[PET-OMat-S+D3(BJ) (machine-learned potential)] HfSnS4 (P3m1, trigonal), under uniaxial strain of +4.5% in the [1-100] direction: mean atomic volume = 22.8 Å³/atom
[DFT-PBEsol] NbVS5 (Pnma, orthorhombic): mean atomic volume = 30.2 Å³/atom
[PET-OMat-S (machine-learned potential)] NaAlSe2 (R-3m, rhombohedral): mean atomic volume = 21.6 Å³/atom; vs measured: NaAlSe2 (C2/c): volume 24.88 Å³/atom (diffraction)
[DFT-PBEsol] Y2GeMoO8 (I-4, tetragonal): mean atomic volume = 11.8 Å³/atom
[PET-MAD-S 1.6 (machine-learned potential)] reidite (ZrSiO4): mean atomic volume = 9.8 Å³/atom; vs measured: volume 10.09 Å³/atom (diffraction)
[r2SCAN+D3(BJ)-ATM] Na2TeO4 (I-42m, tetragonal): mean atomic volume = 18.5 Å³/atom; vs measured: Na2TeO4 (Pbcn): volume 13.22 Å³/atom (diffraction)
[mBEEF] LiPbP (P4/nmm, tetragonal): mean atomic volume = 20.2 Å³/atom
[MS-B86bl] Co4ZrTaSi4 (Cmmm, orthorhombic): mean atomic volume = 12.9 Å³/atom
[PET-OMat-S (machine-learned potential)] PbCd2Hg2Se5 (I-4m2, tetragonal): mean atomic volume = 32.3 Å³/atom
[DFT-r2SCAN] Ir2CoGa (P4/mmm) (remark: not the ground state; doubtful): mean atomic volume = 13.5 Å³/atom
[r2SCAN-L] LaRu2Si2N (I4/mmm, tetragonal), under uniaxial strain of +3% in the [110] direction: mean atomic volume = 16.3 Å³/atom
[MS2] AuBC4N4 (P-43m, cubic): mean atomic volume = 18.3 Å³/atom
[PET-MAD-S 1.6+D3(BJ) (machine-learned potential)] cubic perovskite BaZrO3: mean atomic volume = 14.7 Å³/atom; vs measured: volume 14.73 Å³/atom (diffraction)
[DFT-r2SCAN] InAlPSb (Cm): mean atomic volume = 27.3 Å³/atom
[DFT (LDA)] Na2PbZnF6 (Fm-3m): mean atomic volume = 15.7 Å³/atom
[DFT-r2SCAN] BaGe2 (R-3m): mean atomic volume = 29.5 Å³/atom; vs measured: BaGe2 (I41/amd): volume 27.93 Å³/atom (diffraction)
[optPBE-vdW] VF2Cl2 (P2/c, monoclinic), external pressure of 4.5 GPa: mean atomic volume = 16.5 Å³/atom
[vdW-DF-cx] ordered Mg0.5Zn0.5S (I-42d, tetragonal), under uniaxial strain of +3% in the [110] direction: mean atomic volume = 21.8 Å³/atom
[DFT-r2SCAN] Al3PBi2 (P3m1, trigonal): mean atomic volume = 27.9 Å³/atom
[GFN1-xTB (tight binding)] Be3CdTe4 (P-43m, cubic): mean atomic volume = 24.0 Å³/atom
[PET-OMat-S (machine-learned potential)] Sn3MgSe2Te2 (R3m): mean atomic volume = 29.0 Å³/atom
[DFT-HSE06] ordered Ge0.4Sn0.6 (R3m, rhombohedral), +1.5% biaxial strain parallel to (0001): mean atomic volume = 30.7 Å³/atom
[LAK] TiTa (Imma, orthorhombic): mean atomic volume = 18.5 Å³/atom
[DFT (LDA)] CdScInO4 (Imma): mean atomic volume = 13.1 Å³/atom
[DFT (LDA)] Sr2Ru4Si3Ge (Amm2, orthorhombic): mean atomic volume = 17.5 Å³/atom
[r2SCAN-L] HgAsP (R3m, rhombohedral): mean atomic volume = 26.5 Å³/atom
[TPSSh] YInCO (P63mc, hexagonal): mean atomic volume = 15.7 Å³/atom
[DFT-HSE06] Ba2Mn2FeCoP4 (C222): mean atomic volume = 17.7 Å³/atom
[DFT-r2SCAN] ScPdAs (F-43m, cubic): mean atomic volume = 19.0 Å³/atom
[HSE03] Sc2Co3Ir3B4 (Cmmm, orthorhombic): mean atomic volume = 11.5 Å³/atom
[r2SCAN+D3(BJ)] ordered GaSe0.25S0.75 (Cm, monoclinic): mean atomic volume = 22.4 Å³/atom
[optB86b-vdW] Rn (P63/mmc, hexagonal), external pressure of 3 GPa: mean atomic volume = 47.0 Å³/atom